Simulation summary

In experiments on undoped SiC (4H, P63mc), the band gap is 3.2 eV (scanning tunnelling spectroscopy). We ran HSE06 on Si-site Be (site 1 of 2) in 4H-SiC (1/36 substitution) and found that its theoretical widest gap near the Fermi level is 2.802 eV and its theoretical gap between filled and empty levels is 0.000 eV.

We ran HISS on the (100) surface of ZrIrP in Pnma (16.2 Å film) and found that its work function is 4.68 eV.

We ran HSE06 on Sn-site Zn in LaIrSn in P31m (1/9 substitution) and found that its density of states within about 0.4 eV of the Fermi level is 0.481 states/eV per atom.

When Ba<sub>2</sub>Mg<sub>6</sub>In in C2/m is calculated with PET-OMat-S (machine-learned potential), the shear modulus (Hill average) is 10.99 GPa, the Young's modulus (Hill average) is 28.86 GPa, the Poisson's ratio (Hill average) is 0.313, the longitudinal speed of sound in a polycrystal is 3.527 km/s, the transverse speed of sound in a polycrystal is 1.841 km/s and the elastic Debye temperature is 196.4 K.